First-principles data

formula; symmetry; case; functional; remark; result; measured
Be₄CdS₂Se₃; No. 44; -; AM05; doubtful; harmonic average of the effective mass of holes over crystal directions 0.538 m0; -
LiGeN; P63mc; -; DFT-HSE06; doubtful: it includes the strain energy of another functional's geometry; formation energy from the elements -0.3 eV atom⁻¹; -
Tl2CdZnF6; P4/mmm; +1.2% biaxial strain in the (001) plane; DFT-HSE06; -; "computed direct gap Eg,dir 5.121 eV; E_strain 1.481 meV atom⁻¹; average of the two in-plane principal stresses (tension taken as positive) 1.411 GPa"; -
AgCuHgSnS4; I-4; +0.5% biaxial strain in the (100) plane; MACE-MPA-0 (machine-learned potential); -; frequency of the lowest Γ-point optical mode (negative values denote imaginary frequencies) 35.32 cm⁻¹; -
Sr4As2ClBr; P2/m; +2% biaxial strain in the (100) plane, other dimensions held; DFT-PBEsol; -; frequency of the lowest Γ-point optical mode (negative values denote imaginary frequencies) 45.62 cm⁻¹; -
ZrTaC; No. 156; same cell size and shape as HfZrC; r2SCAN+rVV10; -; computed bandgap 0.0 eV; -
AlCo₂FeC; No. 123; (100) in-plane biaxial strain of -2%; DFT-PBEsol; -; frequency of the lowest Γ-point optical mode (negative values denote imaginary frequencies) 177.1 cm⁻¹; -
AlIn₂Sc₃N₆; No. 10; -; DFT-PBEsol; -; formation energy from the elements -1.1 eV atom⁻¹; -
ordered SrSe₀.₈Te₀.₂; No. 71; -; DFT-HSE06; -; bulk elastic modulus 41 GPa; -
InAl2N3; I-4m2; +3% uniaxial strain along [110]; DD-r2SCANH; -; computed direct gap Eg,dir 3.322 eV; -
zinc-blende SnC; -; -; M08-HX; -; computed bandgap 3.9 eV; -
SiGe4C; P3m1; +2.25% uniaxial strain along [1-100], other dimensions held; DFT-r2SCAN; -; "density of states N(E) averaged over approximately EF ± 0.2 eV 0.073 states/eV per atom; E_strain 4.656 meV atom⁻¹; stress along the uniaxial loading direction (positive for tension) 3.472 GPa"; -
Na₂KN₉; No. 12; -; RPA@r2SCAN; doubtful: it includes the strain energy of another functional's geometry; energy of mixing ΔE_mix (reference states: KN₃ and NaN₃, both in space group R3̄m) 17.31 meV atom⁻¹; -
IrRb₄O₄; No. 12; -; DFT-PBEsol; -; bulk elastic modulus 29 GPa; -
ordered SrSi₀.₅Ge₀.₅N₂; No. 82; -; r2SCAN+D3(BJ); -; formation energy from the elements -1.1 eV atom⁻¹; -
In₂IrLa; No. 63; -; optB88-vdW; -; cell volume per atom 24 Å^3/atom; -
PdHfGe; No. 186; -; optB86b-vdW; -; cell volume per atom 17 Å^3/atom; -
MgCd3Se4; R3m; -; DFT-r2SCAN; -; "frequency of the lowest Γ-point optical mode (negative values denote imaginary frequencies) 28.50 cm⁻¹; isotropic average of the lattice thermal conductivity tensor at 300 K 6.197 W/m·K; κL (⊥ c, 300 K) 6.912 W/m·K; mean phonon thermal conductivity κph at 300 K, excluding phonon-isotope scattering 6.366 W/m·K"; -
Ag₃RbTe₂; No. 164; (0001) in-plane biaxial strain of -0.8%; DFT-r2SCAN; -; cell volume per atom 36 Å^3/atom; unstrained Ag3RbTe2 (C2/m): volume = 28.47 Å³/atom (diffraction)
Ga₇NAs₆; No. 146; -; PET-OMat-S (machine-learned potential); -; bulk elastic modulus 67 GPa; -
ordered Si₀.₅Ge₂.₅P₄; No. 9; -; DFT-PBEsol; doubtful; εs 22; -
AuYC₂; No. 38; -; SCAN; -; "density of states N(E) averaged over approximately EF ± 0.2 eV 0.217 states/eV per atom; mean Fermi speed 5.148 10⁵ m/s"; -
Si2STe3; Cm; -; rVV10; doubtful: the gap is so narrow that the bands may be inverted; electron band mass 0.46 m0; -
AlCdSiN₃; No. 4; (100) in-plane biaxial strain of -1.5%; DFT-r2SCAN; -; computed bandgap 2.5 eV; -